Calculated properties

CaBaS2 (No. 166) was studied in MACE-MPA-0 (machine-learned potential), where its volume equals 28 Å³ per atom.
When unstrained HgTe (F-43m) is measured, the volume is 33.70 Å³/atom (diffraction). zincblende HgTe (uniaxial [111] strain of +2%) was studied in r2SCAN, where its volume equals 36 Å³ per atom.
CrB3 (R-3m) was studied in optB88-vdW, where its volume equals 8 Å³ per atom.
GeC2N4 (No. 224) was studied in LDA, where its volume equals 23 Å³ per atom.